According to PBEsol, hexagonal GdCu₅ (+2% (0001) biaxial strain) has an average volume per atom of 14.8 Å³/atom. As measured, unstrained GdCu5 (P6/mmm) has a volume of 14.96 Å³/atom (diffraction). At the r2SCAN level, Ta₃NbCr₂N₆ in Pm (ferromagnetic) shows a calculated energy band gap of 0.00 eV. According to MACE-MPA-0 (machine-learned potential), TiNbO₄ in R-3m has an average volume per atom of 10.2 Å³/atom. According to PBE, B2 AuCd in Pm-3m (remark: without LO-TO splitting) has a highest optical phonon frequency at Γ of 109 cm^-1. At the CHGNet 0.3.0 (machine-learned potential) level, matlockite (PbFCl) (-2.25% (001) biaxial strain) shows a lowest q = 0 optical phonon frequency ν_opt (minus sign if imaginary) of 49.10 cm^-1. At the PBE level, a two-dimensional crystal of SnPbSeTe shows a calculated energy band gap of 0.69 eV. According to Stillinger-Weber (force field), Cd4S2TeSe in P1 has a K0 of 54 GPa. At the PBE level, CsRbSn2Cl6 in P4/mmm (remark: doubtful: it includes the strain energy of another functional's geometry) shows a formation energy of -1.46 eV atom⁻¹. At the PBE level, matlockite-type BaFCl in P4/nmm (+2.4% biaxial strain in the (001) plane) shows a static relative permittivity of 11.3. According to HSE06, TiSiO₄ in Cmmm has a calculated energy band gap of 2.60 eV. At the PBE level, WRuN₂ in Cc shows an electronic DOS in a window of about ±0.4 eV centered on the Fermi energy of 0.421 states/eV per atom. At the revPBE level, YNbO₄ in P-4m2 shows a calculated energy band gap of 1.73 eV. As measured, YNbO4 (C2/c) has an optical gap of 4.1 eV (absorbance spectrum).